formula & space group & case & theory & theoretical bandgap [eV] & expt. \\
\hline
tetragonal Zr$_2$HfSiO$_8$ & P-4m2 & - & PBEsol & 1.75 & - \\
ScIn2GaO6 & P-6m2 & at 4 GPa & PBEsol & 1.77 & - \\
hexagonal AlAg & P-6m2 & - & WC & 0.00 & - \\
germanium(II) selenide & - & atomically thin sheet & HSE03 & 1.18 & - \\
trigonal Pb$_3$S$_2$Se & P3m1 & - & PBE & 0.98 & - \\
rhombohedral perovskite lanthanum aluminium oxide & - & ε_[11-20] = +0.75%, uniaxial & PBE0 & 5.99 & unstrained LaAlO3 (R-3c): band gap = 5.6 eV (single crystal, optical measurement) \\
monoclinic Ta$_2$ScYO$_8$ & P2 & ε_[010] = +1.6%, uniaxial & HSE03 & 5.50 & - \\
monoclinic zirconium(IV) oxide & P2$_1$/c & - & PBE & 3.65 & band gap = 5.5 eV \\
t-lanthanum orthoniobate & - & (001) plane strained biaxially by -0.75% & PBE & 4.15 & LaNbO4 (C2/c): optical gap = 4.35 eV (from a fit that allows for excitons, at an unstated temperature, by diffuse reflectance, on a powder) \\
monoclinic NbTaY$_2$O$_8$ & C2 & ε_[001] = -1.5%, uniaxial & PBEsol & 3.66 & - \\
hexagonal AgK$_5$Se$_3$ & P-62m & - & r2SCAN & 1.44 & - \\
tetragonal Zr$_2$GeSiO$_8$ & I-4 & (110) plane strained biaxially by +1.5% & PBEsol & 3.80 & - \\